First-principles data

Sn4Ge10SiC (Pm, No. 6) by PET-OMAD-S (machine-learned potential) -> highest zone-centre vibration of the computed cell 501.2 cm⁻¹
InGaSeTe (R3m, No. 160), isolated sheet, 3 layers by DFT-LDA (remark: doubtful) -> ionization energy 5.21 eV
AlGaB4N6 (Pm, No. 6), germanium incorporated on the boron sublattice (GeB) (site 1 of 4), 1 in 8 by r2SCAN meta-GGA -> net spin moment of the cell 0.998 μB, largest spin moment on one atom 0.108 μB
TiSiC2 (R3m, No. 160), phosphorus incorporated on the carbon sublattice (PC) (next to 3 Si and 1 Ti), 7.14% P by r2SCAN meta-GGA (remark: doubtful: the moment doesn't fit the electron count, so bands are partly filled on this k-mesh) -> net spin moment of the cell 0.556 μB, largest spin moment on one atom 0.088 μB
C15 CaPt2 (Fd-3m, No. 227), hafnium incorporated on the calcium sublattice (HfCa), 1 in 8 by PET-MAD-S 1.6 (machine-learned potential) -> substitution energy 0.84 eV
PbSbO2Br (I4mm, No. 107), (100)-oriented surface, 3.9 Å film by RPBE -> surface energy 0.20 J/m2
Cs2BrCl (P4/mmm) by DFT (PBE) -> volume 39.7 Å³/atom
TaWTi6C8 (P2/m, No. 10) by rev-vdW-DF2 -> density of states within about 0.4 eV of the Fermi level 0.268 states/eV per atom, energy of mixing from WTi3C4 and TaTi3C4 in the R-3m structure 0.549 meV/atom
CdCl2-type cobalt chloride, isolated sheet, 2 layers by r2SCAN+rVV10 -> electron affinity 5.40 eV
Ni2MnIn (Fm-3m) by DFT (PBE) -> volume 13.8 Å³/atom; vs experimental value: volume 14.01 Å³/atom (diffraction)
TiRuO4 (Cmmm, No. 65), (100)-oriented surface, 12.9 Å film by WC -> work function 5.84 eV
Al2SeS (Pmn21, No. 31), (100)-oriented surface, 5.6 Å film by PBE0@PBE -> theoretical band gap 1.98 eV
L12 MnNi3, (111)-oriented surface, 8.1 Å film by DFT (PBEsol) -> net moment 1.27 μB/atom
GeSi5 (P2/m, No. 10), neutral interstitial hydrogen atom (H(i)), 24-atom cell, Si-rich by MACE-MPA-0 (machine-learned potential) -> defect formation energy 1.09 eV
RuCu2Al6 (P-3m1, No. 164), manganese incorporated on the copper sublattice (MnCu), 1 in 8 by DFT (PBE) (remark: doubtful: it includes the strain energy of another functional's geometry) -> substitution energy 0.88 eV
rhombohedral K2Sn2O3 by SCAN -> volume 21.1 Å³/atom; vs experimental value: volume 21.28 Å³/atom (diffraction)
TaWSi4 (Cmmm, No. 65) by DFT (PBE) -> energy of formation -0.34 eV/atom
Ge3N2O3 (Cmcm) by r2SCAN+rVV10 -> volume 10.6 Å³/atom
WMo3N4 (P-3m1, No. 164), boron incorporated on the nitrogen sublattice (BN) (next to 3 Mo and 3 W), 1 in 16 by LAK (remark: doubtful: it includes the strain energy of another functional's geometry) -> substitution energy -0.23 eV
tetragonal LaC2 (I4/mmm), (001) surface, 6.6 Å film by PBE+D3 (remark: doubtful: it includes the strain energy of another functional's geometry) -> surface energy 0.98 J/m2
In2AlP3 (P-3m1, No. 164), (10-10)-oriented surface, 6.6 Å film by r2SCAN meta-GGA -> theoretical smallest direct gap 0.316 eV
CuAl2-type Ta2Ni by DFT (PBEsol) -> lattice constant a 6.162 Å, lattice constant c 4.809 Å; vs experimental value: a = 6.216, c = 4.872 Å (diffraction)
disilicon dinitride oxide (Si2N2O), thin (110)-oriented layer, about 9 Å thick by DFT (PBEsol) -> electron affinity 3.13 eV
CaPbS2 (R-3m, No. 166), (11-20)-oriented surface, 8.1 Å film by HSE06@PBE -> electron affinity 2.29 eV